Calculated properties

1. hcp Pt (space group P6_3/mmc): LDA average volume per atom 15 A^3/atom; vs measured: Pt (Fm-3m): volume 15.08 Å³/atom (diffraction)
2. baddeleyite (ZrO2): PBE average volume per atom 12 A^3/atom; vs measured: volume 11.72 Å³/atom (diffraction)
3. Ti3NbSi2Ge2 (space group Pmmm), at 16 GPa: PET-OMat-S (machine-learned potential) average volume per atom 14 A^3/atom
4. Si (space group I4/mmm), optimized from an Immm cell: PBE average volume per atom 15 A^3/atom; vs measured: Si (Fd-3m): volume 20.02 Å³/atom (300 K, diffraction)
5. NiCu4 (space group C2/m), -1.5% biaxial strain in the (001) plane: EAM (force field) average volume per atom 12 A^3/atom
6. α-PbO (space group P4/nmm): LDA average volume per atom 19 A^3/atom; vs measured: volume 19.88 Å³/atom (300 K, diffraction)
7. Pb2TiMnO6 (space group P4/mmm), under uniaxial strain of -0.8% in the [110] direction: LDA average volume per atom 11 A^3/atom
8. GeZrN2 (space group P4/mmm): PBEsol average volume per atom 12 A^3/atom
9. YCo4Ni (space group P-6m2): PBE average volume per atom 14 A^3/atom
10. Ga2Al2GeO8 (space group Cm), (001) plane strained biaxially by +0.8%: PBE average volume per atom 11 A^3/atom
11. PtPdSe4 (space group P2_1/c), (001) plane strained biaxially by -1%: rev-vdW-DF2 average volume per atom 22 A^3/atom
12. SnGe2Se2Te (space group Immm): MACE-MPA-0 (machine-learned potential) average volume per atom 26 A^3/atom